We ran PET-OMAD-S (machine-learned potential) on B4 MgO and found that its Hill shear modulus is 41.49 GPa, its isotropic Young's modulus in the Voigt–Reuss–Hill (VRH) scheme is 111.1 GPa, its maximum phonon frequency at Γ (simulation cell) is 538.9 cm⁻¹, its ν_VRH is 0.339, its v_L (polycrystal) is 7.778 km s⁻¹ and its S-wave velocity of the polycrystalline material is 3.841 km s⁻¹. When MgO (Fm-3m) is measured, the Poisson's ratio is 0.18 (298 K) and the transverse speed of sound is 5.968 km/s (polycrystal, 99.95% dense, 295 K, ultrasonic interferometry). When MgO (NaCl type, Fm-3m) is measured, the Young's modulus is 310 GPa (polycrystal). When MgO (cubic, Fm-3m) is measured, the shear modulus is 130.3 GPa. When MgO (periclase, Fm-3m) is measured, the longitudinal speed of sound is 9.661 km/s (polycrystal, 298 K, ultrasonic interferometry).
When CdZnSe2 [P-4m2] (-3% uniaxial strain along [001], other dimensions held) is calculated with DFT (PBEsol) (remark: doubtful), the uniaxial stress σ (positive in tension) is -2.232 GPa.
We ran DFT (PBEsol) on Zn2STe [R3m] (+2.25% biaxial strain in the (0001) plane) and found that its bulk elastic modulus is 53 GPa.
When HfNbC2 [P4/mmm] is calculated with DFT (PBEsol), the S-wave velocity of the polycrystalline material is 4.418 km s⁻¹ and the θ_D from the mean sound velocity is 643.0 K.
When wurtzite ZnTe [#186] (uniaxial ε_[0001] = +2.4%, ε_⊥ = 0) is calculated with bond-order (force field), the strain-induced change in total energy is 4.424 meV/atom and the uniaxial stress σ (positive in tension) is 2.064 GPa.
We ran PBEsol+D3(BJ) on zinc-blende CdSe [F-43m] (+2.4% biaxial strain in the (111) plane, other dimensions held) and found that its electron effective mass m* is 0.04 m_e. In the lab, CdSe (F-43m) shows an electron mass of 0.119 m_e (film, doped, 10.5 nm, 4.2 K, cyclotron resonance).
When beta-cristobalite SiO₂ [#122] (at a pressure of 4 GPa) is calculated with PBE+D3, the calculated E_g^dir is 6.461 eV. When SiO2 (P42/mnm) at ambient pressure is measured, the optical gap is 8.75 eV (single crystal, 290 K, optical absorption threshold).
We ran DFT (r2SCAN) on HfSiO4 [I41/amd] and found that its E_f is -3.53 eV per atom. Experiment gives it a formation enthalpy of -2050.6 kJ/mol, or -3.5422 eV/atom (hafnon (zircon structure), 298 K, drop solution calorimetry).
We ran TPSS on cubic ZnSe and found that its electron effective mass m* is 0.11 m_e. In the lab, it shows an electron mass of 0.17 m_e (zincblende, 300 K, density-of-states).
We ran WC on LuBSe3 [R-3c] (remark: doubtful) and found that its electron effective mass m* is 0.57 m_e.
When w-AlN (at a pressure of 15 GPa) is calculated with HSE06@PBE, the calculated band gap is 6.15 eV. As measured, AlN (wurtzite, P63mc) at ambient pressure has a band gap of 6.2 eV (298 K).
We ran PET-OMAD-S (machine-learned potential) on C15 LaRu2 [Fd-3m] and found that its atomic volume is 18.4 Å^3/atom. Experimentally, it has a volume of 19.49 Å³/atom (diffraction).